crystal & symmetry & theory & volume [Å3/atom] & expt. \\
\hline
Li$_3$Cl$_2$Br & Immm & LDA & 17 & - \\
LuLa$_2$Cs$_3$S$_6$ & C2/m & r²SCAN & 31 & - \\
Sb2Sn2O7 & Fd-3m & SevenNet-0 (machine-learned potential) & 14 & - \\
GeSi$_3$C$_3$Sn & Cm & PET-OMAD-S (machine-learned potential) & 14 & - \\
GaIn$_2$PAs$_2$ & P3m1 & SevenNet-0 (machine-learned potential) & 27 & - \\
BaSiN$_2$ & Cmce & GGA-PBEsol & 15 & volume 15.09 Å³/atom (150 K, diffraction) \\
Zn$_2$Cd$_3$SeTe$_4$ & F222 & Stillinger-Weber (force field) & 30 & - \\
NaLaHfSnO6 & I-4 & GGA-PBEsol & 13 & - \\
C54-TiSi$_2$ & - & PET-MAD-S 1.6 (machine-learned potential) & 14 & volume 14.14 Å³/atom (diffraction) \\
La3In4Cl & I4/mcm & GGA-PBEsol & 27 & - \\
Al$_4$GaInN$_6$ & Pm & SevenNet-0+D3(BJ) (machine-learned potential) & 11 & - \\
2H-AlAuO$_2$ & - & GGA-PBE & 12 & - \\
tetragonal InAgSe$_2$ & - & MACE-MPA-0 (machine-learned potential) & 29 & volume 27.00 Å³/atom (diffraction) \\
Zr$_3$TeS$_2$ & R32 & r²SCAN & 20 & - \\
Si$_6$Ge$_3$CSn$_2$ & P1 & GGA-PBEsol & 21 & - \\
TaTiGe$_2$Si$_2$ & C2 & r²SCAN & 15 & - \\